Computed values

Formula  Symmetry  System  Functional  Result  measured
Cd3ZnSe4  P3m1  -0.75% biaxial strain parallel to (0001)  Stillinger-Weber (force field)  volume 26.1 Å³ per atom  -
MgZnSc4O8  F-43m  -2.4% uniaxial strain along [001]  r2SCAN  density 3.965 g/cm³; mean distance to the nearest neighbour 2.041 Å; shortest distance from Sc to its first shell of neighbours 2.095 Å; longest distance from Sc to its first shell of neighbours 2.124 Å; mean transverse strain 0.813 %  -
titanium orthosilicate  Cmmm  -1.5% biaxial strain parallel to (010)  PBEsol  volume 8.9 Å³ per atom  -
TeSe11  C2  +2.4% biaxial strain parallel to (001)  HSE06@PBE  theoretical band gap 1.08 eV  -
TiMoSe2Te2  P-6m2  -  PBE+D3(BJ)  volume 22.2 Å³ per atom  -
Ru2PtNi  Pmmm  -  PET-OMat-S (machine-learned potential)  volume 13.6 Å³ per atom  -
molybdenum monoarsenide  I41md  -  LDA  bulk modulus 213 GPa  -
Sn2ZrS6  P-3m1  -  LDA  volume 21.4 Å³ per atom  -
BaPbHf2O6  P4/mmm  -2.4% biaxial strain parallel to (001)  PBEsol  hole mass (harmonic mean over directions) 0.496 m_e; energy relative to the unstrained cell 22.50 meV/atom; mean in-plane stress, positive in tension -10.97 GPa  -
AlBAs2  P-6m2  -  LDA  volume 18.3 Å³ per atom  -
GaAlAs2  Cm  (001) plane strained biaxially by +2%, remaining dimensions unchanged  LDA  hole mass (harmonic mean over directions) 0.126 m_e  -
Cu2GaAlTe4  I-4  +0.5% biaxial strain parallel to (001)  PBEsol  volume 27.0 Å³ per atom  -
Na2Au2TeSe  P4mm  at 1.5 GPa  PBEsol  lowest optical phonon at the zone centre (negative if imaginary) -64.29 cm⁻¹  -
Ge3Si  P-6m2  [0001] axis strained uniaxially by -1.5%  r2SCAN  lowest optical phonon at the zone centre (negative if imaginary) 49.79 cm⁻¹  -
GdFe2  F-43m  -  PBEsol  density of states within about 0.2 eV of the Fermi level 1.109 states/eV per atom; spin polarisation near the Fermi level -13.31 %; largest spin moment on one atom 6.995 μB  -
Sr4VMo2O12  P-1  -  PBE+U  largest spin moment on one atom 0.990 μB  -
2H-tungsten diselenide  -  -  PBE0  theoretical smallest direct gap 2.903 eV  smallest direct gap = 1.62 eV (spectroscopic ellipsometry)
Zn4SiGe3N8  P1  +2.4% strain along the [010] axis, no transverse cell relaxation  r²SCAN+D3(BJ)  theoretical smallest direct gap 2.360 eV  -
BaPtSn  P-6m2  -  TPSS  volume 29.6 Å³ per atom  -
Ba2BiNbO6  P4/mmm  at 4 GPa  PBEsol  lattice constant a 4.240 Å; lattice constant c 8.457 Å; density 7.345 g/cm³; mean distance to the nearest neighbour 2.229 Å; shortest distance from Ba to its first shell of neighbours 2.981 Å; longest distance from Ba to its first shell of neighbours 3.007 Å  -
MoNi2Sn  Fm-3m  +1.5% biaxial strain parallel to (001)  LDA (VWN)  magnetic moment 0.15 μB per atom  -
Pt3Fe2Ni  Pmm2  using the Mn3Fe2Ni cell parameters  PBEsol  magnetic moment 0.73 μB per atom  -
PbSe  -  sheet, on the lattice of SnSe  HSE03  theoretical band gap 1.37 eV  -
InAlP2  P3m1  -  PBE  theoretical smallest direct gap 1.468 eV  Al0.5In0.5P (alloy, F-43m): smallest direct gap = 2.61 eV (film, 6e+17 carriers per cm³, p-type cladding layer in laser structure, photoreflectance)